crystal, symmetry, system, functional, remark, result, measured
ZrAs, Fm-3m, -, "a learned potential, on a structure that the potential relaxed and DFT didn't", -, "MLIP-relaxed volume (no DFT relaxation) 19.91 Å³/atom; energy of formation ΔE_f from a machine-learned interatomic potential at the geometry optimized with that potential rather than DFT -1.230 eV/atom; MLIP energy above competing phases (MLIP-relaxed structure, no DFT relaxation) 70 meV per atom", ZrAs (P63/mmc): volume 20.16 Å³/atom (diffraction)
Cu2Ga2TeSe3, C2, -, HSE06 hybrid DFT, -, theoretical energy gap 1.35 eV, -
monoclinic Ba3Ga2O6, "P2_1/c, monoclinic", -, r2SCAN meta-GGA, -, cell volume per atom 18.6 Å³/atom, -
tetragonal Zn2SiTe4, "I-4, tetragonal", -, r2SCAN+rVV10, -, mass density 5.46 g/cc; energy relative to competing phases 14 meV per atom; cohesive energy per atom 2.93 eV/atom, -
orthorhombic CaYMg6(011), "Amm2, orthorhombic", -, r2SCAN meta-GGA, "on the second side of (011), nearest to Mg", r2SCAN dissociative adsorption energy of H2 (adjacent fragments) -1.36 eV, -
HgCd4Te5, R3m, -, HSE06 hybrid DFT, -, theoretical energy gap 1.03 eV, "HgCd4Te5 (alloy, F-43m): band gap 1.05 eV (300 K, optical transmission)"
tetragonal CaMgGa3(101), "I-4m2, tetragonal", -, r2SCAN meta-GGA, -, specific surface energy 0.98 J/m^2, -
stannite-type CuZn2GaS4, -, -, HISS, -, band gap calculated with HISS 3.26 eV; theoretical E_g^dir − E_g (HISS) 0.00 eV, -
1T-TiSe2(0001), -, sites: 1, "RPA, on RPBE's structures", -, ΔE_H* (RPA) 0.81 eV, -
tetragonal SrGa2Br6, "P4_2/m, tetragonal", -, "a learned potential, harmonic, on a structure that the potential relaxed and DFT didn't", -, "frequency of the softest zone-centre optic mode with a machine-learning interatomic potential (negative when imaginary) 21 cm-1; highest zone-centre mode wavenumber from an ML force field neglecting LO/TO splitting 325 cm-1; minimum phonon frequency over cell-doubling q-points with a machine-learned interatomic potential (negative values denote imaginary frequencies) 6 cm-1; wavenumber of the largest imaginary mode from a machine-learned force field (written as negative, 0 if absent) 0 cm-1; upper limit of the phonon spectrum predicted by an ML potential 326 cm-1; MLIP-predicted mean phonon wavenumber 120 cm-1", -
CdTiO3, Pna21, -, r2SCAN meta-GGA, -, mass density 6.27 g/cc; energy relative to competing phases 26 meV per atom; cohesive energy per atom 5.38 eV/atom, "CdTiO3 (orthorhombic, Pnma): density 6.5 g/cm³ (298 K)"
fcc La, Fm-3m, -, r2SCAN meta-GGA, -, cell volume per atom 37.0 Å³/atom, volume 37.13 Å³/atom (diffraction)